Simulation summary

| Compound | Space group | Case | Theory | Remark | Result | experiment |
|---|---|---|---|---|---|---|
| MgI2 | - | sheet, -0.8% uniaxial strain in its plane, at right angles to a shortest lattice vector | PBEsol | - | min. optical phonon freq. at Γ (imag. as negative) 62.60 cm⁻¹ | - |
| monoclinic IrPtSi₂ | P2₁/m, no. 11 | under biaxial strain of +1.5% in the (100) plane, other dimensions fixed | PBEsol | - | average nearest-neighbour interatomic distance 2.423 Å; shortest bond length from Ir to its first coordination sphere 2.405 Å; first-shell Ir bond distance (max.) 3.054 Å | - |
| cuprite Cu₂O | - | [111] axis strained uniaxially by -1.5% | PBEsol | - | lattice parameter a 4.231 Å; calculated density 6.275 g/cm^3; average nearest-neighbour interatomic distance 1.832 Å; shortest bond length from O to its first coordination sphere 1.831 Å; first-shell O bond distance (max.) 1.833 Å; average lateral strain 0.715 % | unstrained Cu2O (Pn-3m): a = 4.27 Å, density 6.1 g/cm³ |
| trigonal Al₅Ta | P3̄m1, no. 164 | - | PET-MAD-S 1.6 (machine-learned potential) | - | heat of formation -0.04 eV per atom | - |
| Hf3N4 | I-43d | +2.4% biaxial strain in the (001) plane | SevenNet-l3i5 (machine-learned potential) | - | mean atomic volume 15.8 Å^3/atom | - |
| trigonal Se₂V | P3̄m1, no. 164 | - | LDA | - | electronic density of states near the Fermi level (within about 0.2 eV) 0.758 states/eV per atom; average Fermi velocity 3.230 10⁵ m/s | - |
| rhombohedral InO₃Sc | R32, no. 155 | - | PBE | - | Voigt–Reuss–Hill shear modulus 65.20 GPa; Hill-averaged Young's modulus 172.1 GPa; C11 271.5 GPa; C12 139.8 GPa; C13 104.3 GPa | - |
| SSe₇Sn₂Zr₂ | - | isolated sheet, in-plane uniaxial ε = +2.4%, ⊥ shortest lattice translation, other dimensions kept constant | PBEsol | - | electronic density of states near the Fermi level (within about 0.2 eV) 0.188 states/eV per atom; energy relative to the unstrained structure 3.541 meV per atom; uniaxial membrane stress (negative in compression) 1.217 N/m | - |
| trigonal S₂V | P3̄m1, no. 164 | +1.2% isotropic strain within the (0001) plane | r2SCAN+rVV10 | - | density of states at the Fermi level 0.899 states/eV per atom; average Fermi velocity 2.735 10⁵ m/s; energy relative to the unstrained structure 2.978 meV per atom; half-trace of the in-plane stress tensor (compression negative) 2.330 GPa | - |
| cubic Ca₂HfO₆Zr | Fm3̄m, no. 225 | in the unit cell of Sr₂ZrHfO₆ | r2SCAN | - | average nearest-neighbour interatomic distance 2.228 Å; average distance from the Ca site to its 12 nearest neighbors 2.919 Å | - |
| orthorhombic Nb₂Si₄TiZr | Pmm2, no. 25 | - | PBE | - | lattice parameter a 3.657 Å; lattice parameter b 7.624 Å; cell length c 4.640 Å; calculated density 5.612 g/cm^3; average nearest-neighbour interatomic distance 2.634 Å; shortest bond length from Si to its first coordination sphere 2.611 Å | - |
| orthorhombic AlO₃Y | Imma, no. 74 | - | PBE | - | mean atomic volume 10.4 Å^3/atom | AlO3Y (P63/mmc): volume 12.34 Å³/atom (diffraction) |
| SnSeTe | P63mc | - | TPSS | doubtful: it includes the strain energy of another functional's geometry | heat of formation -0.11 eV per atom | - |
| Sr3ZrSn2O9 | Cmmm | -1% biaxial strain in the (010) plane | PBEsol | - | mean atomic volume 13.5 Å^3/atom | - |
| beta-NaS | P6₃/mmc, no. 194 | -3% isotropic strain within the (112̄0) plane | PBEsol | doubtful | static dielectric constant ε0 7.6 | - |
| orthorhombic GeSiSn₂ | Pmm2, no. 25 | [001] axis strained uniaxially by -1% | MACE-MPA-0 (machine-learned potential) | - | mean atomic volume 28.0 Å^3/atom | - |
| hexagonal GeSiTi₂ | P6̄m2, no. 187 | - | r2SCAN | - | average Fermi velocity 4.128 10⁵ m/s | - |
| tetragonal CuN₂RbV | P4̄m2, no. 115 | - | SevenNet-0 (machine-learned potential) | - | mean atomic volume 16.2 Å^3/atom | - |
| trigonal Ga₃InSSe₃ | P3m1, no. 156 | +1.5% strain along the [0001] axis, no transverse cell relaxation | PBE+D3(BJ) | - | theoretical band gap Eg 0.89 eV | - |
| orthorhombic Au₂KLiS₂ | Amm2, no. 38 | +0.8% isotropic strain within the (001) plane | PBE | - | min. optical phonon freq. at Γ (imag. as negative) -184.6 cm⁻¹ | - |
| monoclinic Al₃InN₄ | C2/m, no. 12 | - | PBE | - | min. optical phonon freq. at Γ (imag. as negative) 175.4 cm⁻¹; average high-frequency dielectric constant 6.183; long-wavelength refractive index n∞ averaged over polarisation directions 2.486 | - |
| Cd3NiCr8O16 | Cm | - | r2SCAN | - | magnetization M 0.07 μB/atom | - |
| orthorhombic AsNiTi | Pnma, no. 62 | - | PBE | - | lattice parameter a 6.239 Å; lattice parameter b 3.730 Å; cell length c 7.156 Å | - |
| rhombohedral B₂CdFe₂O₇ | R3̄c, no. 167 | - | PBE+U | - | mean atomic volume 14.3 Å^3/atom | - |
| orthorhombic HfN₄Ti₂Zr | Pmmm, no. 47 | - | PBEsol | - | ΘD (elastic) 698.3 K | - |
| trigonal CN₂Ti₃ | P3̄m1, no. 164 | +0.5% isotropic strain within the (0001) plane | CHGNet 0.3.0 (machine-learned potential) | - | min. optical phonon freq. at Γ (imag. as negative) 114.6 cm⁻¹ | - |
| orthorhombic Al₄GaInP₆ | C222, no. 21 | - | PBEsol | doubtful | electron effective mass m* 0.36 m_0 | - |
| rhombohedral CSi₃ | R3m, no. 160 | - | PBE | - | electronic density of states near the Fermi level (within about 0.2 eV) 0.166 states/eV per atom | - |
| monoclinic Al₂Cu₂S₃Se | C2, no. 5 | - | PBE+D4 | - | electron effective mass m* 0.19 m_0 | - |
| tetragonal AlBiO₆Sr₂ | P4/mmm, no. 123 | - | SevenNet-l3i5 (machine-learned potential) | - | heat of formation -2.16 eV per atom | - |
| rhombohedral Fe₂OS | R3̄m, no. 166 | in the unit cell of Co₂OS | PBE | - | average Fermi velocity 1.558 10⁵ m/s; largest atomic spin magnetic moment 3.001 μB | - |
| orthorhombic Al₆Mn | - | +1.5% isotropic strain within the (001) plane | PBE | - | electronic density of states near the Fermi level (within about 0.4 eV) 0.349 states/eV per atom; energy relative to the unstrained structure 4.379 meV per atom; half-trace of the in-plane stress tensor (compression negative) 2.958 GPa | - |